Computed values

PbZn3S4 in P-43m, substitutional bismuth on the lead site (Bi_Pb), 1 out of 4 | hybrid DFT (HSE06) | calculated largest eigenvalue gap in the neighborhood of the Fermi level: 1.491 eV | calculated E_gap (HOMO-LUMO): 0.000 eV
Rb3IrO4 in I4/mmm | hybrid DFT (HSE06) (remark: doubtful) | calculated largest eigenvalue gap in the neighborhood of the Fermi level: 1.571 eV
Rb2Mn3O4 in P-1 | hybrid DFT (HSE06) (remark: not the ground state) | calculated largest eigenvalue gap in the neighborhood of the Fermi level: 1.321 eV | calculated E_gap (HOMO-LUMO): 1.321 eV | maximum atom-resolved spin moment: 4.260 μB
InGa3N4 in Pmm2, neutral Ga vacancy (site 1 of 2), 32-atom cell | DD-RSH-CAM (remark: doubtful) | calculated largest eigenvalue gap in the neighborhood of the Fermi level: 1.441 eV [measured: In0.25Ga0.75N (alloy, wurtzite, P63mc): band gap = 2.71 eV (film, spectroscopic ellipsometry)]
CuIrS2 in P2_1/m, substitutional tin on the iridium site (Sn_Ir), 1 out of 8 | DFT (r2SCAN) | calculated largest eigenvalue gap in the neighborhood of the Fermi level: 0.903 eV | calculated E_gap (HOMO-LUMO): 0.000 eV
SrAg2Te2 in P-3m1, neutral Ag vacancy, 45-atom cell | DFT (r2SCAN) | calculated largest eigenvalue gap in the neighborhood of the Fermi level: 1.458 eV | calculated E_gap (HOMO-LUMO): 0.000 eV
KFeFCl2 in P4/mmm, substitutional oxygen on the fluorine site (O_F), 1 out of 6 | r2SCAN+rVV10 | calculated largest eigenvalue gap in the neighborhood of the Fermi level: 1.429 eV | calculated E_gap (HOMO-LUMO): 0.000 eV
In4Ga2P5As in Pm, neutral vacant indium site (Va_In) (site 1 of 4), calculated in a cell of 24 atoms | DFT (r2SCAN) | calculated largest eigenvalue gap in the neighborhood of the Fermi level: 0.603 eV | calculated E_gap (HOMO-LUMO): 0.000 eV
Cd3Zn2S2Te3 in Imm2, neutral vacant cadmium site (Va_Cd) (site 1 of 3), calculated in a cell of 30 atoms | DFT (LDA) | calculated largest eigenvalue gap in the neighborhood of the Fermi level: 0.405 eV | calculated E_gap (HOMO-LUMO): 0.405 eV
CuGa4AlTe8 in P-42m, substitutional indium on the gallium site (In_Ga), 1 out of 8 | HSE12 | calculated largest eigenvalue gap in the neighborhood of the Fermi level: 1.232 eV | calculated E_gap (HOMO-LUMO): 1.232 eV
In5Al3As2Sb6 in Pm, substitutional tellurium on the antimony site (Te_Sb) (site 1 of 6), 1 out of 12 | DFT (r2SCAN) | calculated largest eigenvalue gap in the neighborhood of the Fermi level: 0.299 eV | calculated E_gap (HOMO-LUMO): 0.000 eV
La2W2O9 in P-1, Ti substituting for La (site 1 of 2), 1 in 4 | hybrid DFT (HSE06) | calculated largest eigenvalue gap in the neighborhood of the Fermi level: 2.356 eV | calculated E_gap (HOMO-LUMO): 2.356 eV | net spin magnetization integrated over the cell: 1 μB | maximum atom-resolved spin moment: 0.755 μB